First-principles data

formula & space group & case & functional & remark & result & lab value \\
\hline
LaCuF6 & R-3m & - & TASK & - & maximum site-projected spin moment 1.172 Bohr magnetons & - \\
trigonal MgHg$_{5}$SeTe$_{5}$ & P3m1 & -0.75% uniaxial strain along [1-100] & PBEsol & doubtful: the k-mesh, or the interpolation on it, may be too coarse & power reflection coefficient at 589 nm 37.65 %; real refractive index (589 nm) 3.228; extinction coefficient k at 589 nm 1.683 & - \\
tetragonal intermetallic Ta$_{2}$Ni & I4/mmm & on the lattice of Ta2Pt & PET-OMat-S (machine-learned potential) & - & C$_{11}$ 184.7 GPa; C$_{12}$ 114.2 GPa; C$_{13}$ 109.4 GPa; C$_{33}$ 154.6 GPa; C$_{44}$ 45.92 GPa & - \\
orthorhombic tantalum carbide (TaC) & Cmcm & on the lattice of TaB & TM & - & calculated band gap E$_{g}$ 0.00 eV & - \\
rhombohedral Ga$_{7}$P$_{6}$Sb & R3m & - & r²SCAN & doubtful: the gap is so narrow that the bands may be inverted & directional harmonic mean hole mass ⟨1/m$_{h}$*⟩⁻¹ 0.219 m_e & - \\
ordered CdSe$_{0.75}$Te$_{0.25}$ & - & two-dimensional crystal & HSE06 & doubtful: the gap is so narrow that the bands may be inverted & electron effective mass m* 0.35 m_e & - \\
orthorhombic intermetallic Pt$_{3}$Hg$_{5}$ & Cmmm & - & r²SCAN & - & density of electronic states g(E) within roughly 0.2 eV on either side of the Fermi level 0.271 states/eV per atom & - \\
rhombohedral ordered ZnS$_{0.6}$Se$_{0.4}$ & R3m & -1.5% uniaxial strain along [0001] & PBEsol & - & calculated band gap E$_{g}$ 1.48 eV & - \\
rocksalt magnesium selenide & - & - & MACE-MPA-0 (machine-learned potential) & - & atomic volume 20.8 Å3/atom & - \\
tetragonal cesium thallium chloride Cs$_{2}$TlCl$_{5}$ & I4mm & +1.5% uniaxial strain along [110], other dimensions held & HSE06 & - & calculated band gap E$_{g}$ 3.64 eV & - \\
TiCu2Al & P63/mmc & +0.75% biaxial strain in the (0001) plane & r²SCAN & - & atomic volume 14.0 Å3/atom & unstrained TiCu2Al (Fm-3m): volume 13.66 Å³/atom (diffraction) \\
triclinic intermetallic Li$_{7}$In & P-1 & - & HISS & - & θ$_{D}$^el 281.6 K & - \\
monoclinic W$_{2}$HfS$_{5}$Te & Cm & - & r2SCAN+D3(BJ) & - & atomic volume 20.9 Å3/atom & - \\
CeCoSb2 & P4/nmm & -0.8% biaxial strain in the (110) plane & PBEsol & - & a 4.306 Å; c-axis lattice parameter 9.286 Å; density 8.535 g cm⁻³; mean nearest-neighbour (NN) spacing 2.792 Å; minimum first-shell distance around Co 2.545 Å; longest Co bond length in the first coordination shell 2.545 Å & - \\
cubic neptunium monophosphide (NpP) & Fm-3m & - & PBEsol+SOC & - & magnetic moment 1.46 μB/atom & - \\
trigonal ordered Cd$_{0.375}$Zn$_{0.625}$S$_{0.5}$Se$_{0.5}$ & P3m1 & - & HSE06 & - & calculated band gap E$_{g}$ 1.79 eV & - \\
LiCoFeO3 & C2 & - & PBEsol & doubtful: it relaxed to a cell whose proportions differ from the given one's by over 8% & atomic volume 8.5 Å3/atom & - \\
InGa3AsBi3 & Amm2 & - & BEEF-vdW & - & modulus of rigidity (Hill average) 15.72 GPa; Hill Young's modulus E$_{H}$ 40.82 GPa; ν$_{VRH}$ 0.298; polycrystalline longitudinal elastic wave velocity v$_{l}$ 2.935 km s⁻¹; transverse sound velocity v$_{t}$ of the polycrystalline aggregate 1.573 km s⁻¹; θ$_{D}$^el 162.2 K & - \\
HfTiSiGe & P21/m & +2.4% biaxial strain in the (001) plane & r²SCAN & - & a 5.304 Å; b-axis lattice constant 3.783 Å; c-axis lattice parameter 7.234 Å; density 8.041 g cm⁻³; mean nearest-neighbour (NN) spacing 2.602 Å; minimum first-shell distance around Si 2.442 Å & - \\
ScGaB2O6 & R-3 & - & PBEsol & - & C$_{13}$ 112.5 GPa; C$_{33}$ 236.2 GPa; C$_{44}$ 83.82 GPa; ν$_{VRH}$ 0.285; polycrystalline longitudinal elastic wave velocity v$_{l}$ 8.658 km s⁻¹; transverse sound velocity v$_{t}$ of the polycrystalline aggregate 4.749 km s⁻¹ & - \\
hexagonal ordered Hf$_{0.5}$Ti$_{0.5}$As$_{0.5}$Sb$_{0.5}$ & P6$_{3}$mc & - & PBEsol & - & density of electronic states g(E) within roughly 0.2 eV on either side of the Fermi level 0.667 states/eV per atom; modulus of rigidity (Hill average) 51.52 GPa; Hill Young's modulus E$_{H}$ 133.4 GPa; C$_{11}$ 144.4 GPa; C$_{12}$ 68.63 GPa; C$_{13}$ 100.9 GPa & - \\
rhombohedral intermetallic Ba$_{2}$IrAu & R3m & - & r²SCAN & - & calculated band gap E$_{g}$ 0.00 eV & - \\
hexagonal Zr$_{3}$NiLiCuAl$_{3}$ & P-62c & at 6 GPa & PBEsol & - & atomic volume 15.5 Å3/atom & - \\
tetragonal europium strontium titanium oxide EuSrTi$_{2}$O$_{6}$ & I-42m & - & r²SCAN & - & magnetic moment 0.69 μB/atom & - \\